B2 AgZn was studied in revPBE+D3(BJ), where its formation energy per atom equals -0.07 eV per atom. Experiment gives it a formation enthalpy of -13 kJ/mol, or -0.068 eV/atom.
HfZrNi2Al2 (Amm2) (+1% biaxial strain in the (001) plane) was studied in PET-OMat-S (machine-learned potential), where its strain energy equals 2.215 meV/atom and its average in-plane stress (tensile positive) equals 2.147 GPa.